Computed values

At the SevenNet-l3i5 (machine-learned potential) level, Cu3Au-type Ni<sub>3</sub>Pt shows a bulk modulus K of 212 GPa. At the DFT (PBE) level, YAl3B2N6 (P3m1) shows a density of 3.741 g/cm3, an average distance from each atom to its closest neighbor of 1.768 Å, a lattice constant a of 3.058 Å, a c of 15.10 Å and a mean Y-site bond distance (CN = 4) of 2.151 Å. According to r2SCAN meta-GGA, VSiC<sub>2</sub> (No. 186) has a volume of 10.9 Å3/atom. At the r2SCAN meta-GGA level, SrPt2As2 (P4/nmm) (remark: doubtful: it includes the strain energy of another functional's geometry) shows an E<sub>f</sub> of -0.85 eV per atom. At the r2SCAN meta-GGA level, CdSnSeTe (P3m1) shows a mean density of states in a window of roughly ±0.2 eV centred on E<sub>F</sub> of 0.041 states/eV per atom. According to DFT (PBE), TaW<sub>2</sub>CN<sub>2</sub> (No. 156) (at 2 GPa) has a mean density of states in a window of roughly ±0.4 eV centred on E<sub>F</sub> of 0.500 states/eV per atom. At the DFT-LDA level, Al5InSb6 (P31m) (+2% biaxial strain in the (0001) plane) shows a softest optical mode frequency at q = 0 (negative if unstable) of 41.24 cm⁻¹. According to MACE-MPA-0 (machine-learned potential), wurtzite ZnSe (P63mc) has a volume of 23.8 Å3/atom. Measurements on it find a volume of 22.39 Å³/atom (diffraction). According to DFT (PBE), cesium strontium bromide (CsSrBr<sub>3</sub>) (No. 62) (+2% biaxial strain in the (001) plane) has a lattice constant a of 8.723 Å, a cell length b of 12.15 Å, a c of 8.122 Å, a density of 3.550 g/cm3, an average distance from each atom to its closest neighbor of 3.203 Å and a distance from cesium to the closest atom in its first coordination shell of 3.734 Å. At the PET-MAD-S 1.6 (machine-learned potential) level, HfTaSi<sub>2</sub> (No. 65) shows a volume of 16.6 Å3/atom. According to MACE-MPA-0 (machine-learned potential), GaIn<sub>6</sub>P<sub>7</sub> (No. 160) has a shear modulus (VRH average) of 29.21 GPa, an E<sub>Hill</sub> of 76.68 GPa, an elastic stiffness c11 of 113.0 GPa, an elastic stiffness c12 of 48.33 GPa, an elastic stiffness c13 of 41.96 GPa and an elastic stiffness c33 of 122.8 GPa. At the r2SCAN meta-GGA level, ThRu2Sn2 (I4/mmm) shows an E<sub>f</sub> of -0.35 eV per atom. At the PBE0+D4 level, CuGaCl<sub>4</sub> (No. 10) (on the lattice of CuAlCl4) shows a calculated E<sub>g</sub> of 3.01 eV. According to rev-vdW-DF2, TiPtTe<sub>4</sub> (No. 10) has an E<sub>f</sub> of -0.45 eV per atom. According to HSE06@PBE, CaMg2N2 (P-3m1) has a calculated minimum direct energy gap of 3.270 eV. Experimentally, it has a band gap of 3.25 eV (powder, optical reflectance). According to DFT (PBE), Na<sub>2</sub>Bi<sub>2</sub>O<sub>3</sub>Se (No. 44) has a lattice constant a of 4.741 Å, a cell length b of 4.762 Å, a c of 15.27 Å, a density of 5.695 g/cm3 and an average distance from each atom to its closest neighbor of 2.383 Å. According to PET-MAD-S 1.6 (machine-learned potential), TcN (Pm-3m) has an E<sub>f</sub> of -0.13 eV per atom. At the DFT (PBEsol) level, a two-dimensional crystal of W<sub>3</sub>MoS<sub>8</sub> (+2% uniaxial strain in its plane, at right angles to a shortest lattice vector) shows a valence band maximum below the vacuum level of 5.83 eV. According to DFT-LDA, buetschliite (K<sub>2</sub>CaC<sub>2</sub>O<sub>6</sub>) (-1.5% biaxial strain in the (0001) plane) has a volume of 12.6 Å3/atom. As measured, unstrained K2CaC2O6 (R-3m) has a volume of 13.83 Å³/atom (diffraction). At the WC level, indium(II) sulfide (InS) (No. 12) shows a calculated minimum direct energy gap of 1.334 eV. Experiment gives InS (Pnnm) a smallest direct gap of 2.45 eV (single crystal, 290 K, electroreflectance). At the PET-OMat-S (machine-learned potential) level, Al3GaN4 (Pm-3m) (at 16 GPa) shows a volume of 8.2 Å3/atom. According to DFT-LDA, ScIn<sub>3</sub>O<sub>6</sub> (No. 146) (-1% uniaxial strain along [11-20]) has an elastic strain energy of 0.800 meV/atom and a uniaxial stress σ (positive in tension) of -1.933 GPa. According to PBE+D3(BJ), demicheleite-(Br) (BiSBr) (Pnma) (+2% biaxial strain in the (010) plane, other dimensions held) has an effective mass of electrons of 0.39 m_e. At the DFT (PBEsol) level, Hf<sub>3</sub>TiO<sub>8</sub> (No. 115) (remark: doubtful) shows a hole effective mass (harmonic mean over directions) of 1.143 m_e.